r2SCAN run on cubic AlN (space group F-43m, No. 216), -0.75% uniaxial deformation along [111] finished: mean atomic volume = 10.4 Å3/atom; vs lab value: unstrained AlN (P63mc): volume 10.43 Å³/atom (diffraction)
PBEsol+SOC run on GaMnP2O8 (space group C2, No. 5) finished: calculated band gap E_g = 1.23 eV
LDA run on LiBa2AgBi2 (space group P-6m2) finished: E_f = -0.79 eV atom⁻¹
CAM-B3LYP run on HfPb2GeN4 (space group Cm, No. 8) finished: mean atomic volume = 16.5 Å3/atom
PET-OMat-S (machine-learned potential) run on WNb2Zr (space group P4/mmm, No. 123) finished: G_H = 34.05 GPa, VRH-averaged elastic modulus E = 94.55 GPa, C11 = 234.2 GPa, C12 = 124.1 GPa, C13 = 98.00 GPa, C33 = 181.3 GPa
HSE06 run on Lu2BaO4 (space group Fd-3m, No. 227) finished: calculated band gap E_g = 4.44 eV
PBEsol run on AlZn2AgSeS3 (space group Cm, No. 8) finished: calculated band gap E_g = 1.61 eV
mTASK run on Na2ClI (space group I-42d) finished: electron effective mass m* = 0.46 m₀
PBEsol run on TaCo2B4 (space group Immm) finished: min. optical phonon freq. at Γ (imag. as negative) = 172.1 1/cm
BEEF-vdW run on TiVSiC3 (space group P3m1, No. 156), at p = 3 GPa finished: mean atomic volume = 11.6 Å3/atom
PBEsol run on Li2RbCsS2 (space group P4mm, No. 99) finished: electron effective mass m* = 0.32 m₀
HSE06 run on Zn3HgMg2S6 (space group P3m1, No. 156) finished: electron effective mass m* = 0.22 m₀
PET-MAD-S 1.6 (machine-learned potential) run on Rb2Sc2F4Br3Cl (space group I4mm) finished: transverse acoustic velocity v_T in polycrystalline form = 2.567 km s⁻¹, Θ_D (elastic) = 291.6 K
AM05 run on Ca2AlTaO6 (space group Fm-3m) (remark: without LO-TO splitting) finished: top zone-centre optical mode = 911 1/cm
r2SCAN run on LaSi2TaO8 (space group I-4, No. 82) finished: unit-cell parameter a = 4.795 Å, lattice parameter c = 11.11 Å, density = 6.556 g/cm³, mean nearest-neighbor separation = 1.742 Å
PBEsol run on SnMoScN (space group P-6m2, No. 187) finished: D(E) averaged from about 0.2 eV below to about 0.2 eV above E_F = 0.412 states/eV per atom, G_H = 73.01 GPa, VRH-averaged elastic modulus E = 188.8 GPa, C11 = 240.0 GPa, C12 = 106.4 GPa, C13 = 101.4 GPa